Compound	Symmetry	Case	Functional	Remark	Result	expt.
As1 Au2	Fd-3m	-	HSE06+D3(BJ)	-	calculated electronic band gap 0.00 eV	-
Pb3SeTe2	P-3m1	-	MS2	-	atomic volume 31.7 Å3/atom	-
Ni1 Si1	F-43m	P = 12 GPa	DFT-PBEsol	without LO-TO splitting	highest optical phonon frequency at Γ 436 cm-1	Ni1 Si1 (Pnma): highest zone-centre phonon 398 cm⁻¹ (film, Raman scattering at room temperature)
Hf1 Mo2 W2 Zr1	Imm2	-	DFT-PBEsol	-	maximum distance from Zr to its first-shell neighbors 3.273 angstrom	-
Ba1 Hf2 O6 Sr1	Pmm2	(100) plane strained biaxially by +3%	PBE+rVV10L	-	calculated direct band gap 3.902 eV	-
Ca2 Cs1 K1 P2	Pmmm	-	DFT (LDA)	-	atomic volume 33.6 Å3/atom	-
Al6 N1 P3 Sb2	P3m1	P = 6 GPa	PBE+D3(BJ)	-	DOS within ~0.4 eV of E_F 0.113 states/eV per atom	-
SnPbZr2O6	P4/mmm	-	DFT-PBE	-	c33 295.4 GPa; c44 58.38 GPa; Poisson's ratio (Voigt–Reuss–Hill average) 0.295; polycrystalline longitudinal elastic wave velocity v_l 6.103 km/s; polycrystalline transverse sound velocity 3.289 km/s; Debye characteristic temperature from elastic data 447.2 K	-
BaSrZr2O6	R3m	-	rigid-ion Morse (force field)	doubtful	B_0 181 GPa	-
Al1 Bi1 O6 Ti2	P4/mmm	-	DFT-PBEsol	doubtful	DOS within ~0.2 eV of E_F 0.113 states/eV per atom	-
Al1 Ga1 In4 Se3 Te3	-	two-dimensional (2D) nanosheet, biaxially strained in plane by +0.75%	DFT-PBE	doubtful	ionization energy 5.42 eV	-
Co3Pt2	C2/m	-	MACE-MPA-0 (machine-learned potential)	-	ΔE_f -0.07 eV per atom	-
Al1 Co1 Nb1	Amm2	uniaxially strained by +1% along [010]	DFT-PBE	-	calculated electronic band gap 0.00 eV	-
Be1 Cd1 Se1 Te1	P3m1	-	DFT-PBE	-	calculated direct band gap 0.365 eV	-
MnNi3B2C2	P-6m2	-	DFT-PBEsol	-	magnetization M 0.12 μB/atom	-
GaAlPAs	Pmm2	-2.4% uniaxial strain along [010], other dimensions held	DFT-PBEsol	-	m_h* (harmonic average over directions) 0.218 m_0; ΔE vs. the undeformed cell 6.103 meV/atom; uniaxial stress (+ tensile, − compressive) -3.741 GPa	-